Simulation summary

Mg2CdZnTe4 in Amm2
functional: LDA
formation energy per atom: -0.6 eV per atom

MnCo2Sn in Fm-3m, -1.5% uniaxial strain along [110]
functional: r2SCAN+rVV10
V/N: 13 Å3/atom
experiment: unstrained MnCo2Sn (Fm-3m): volume 13.57 Å³/atom (diffraction)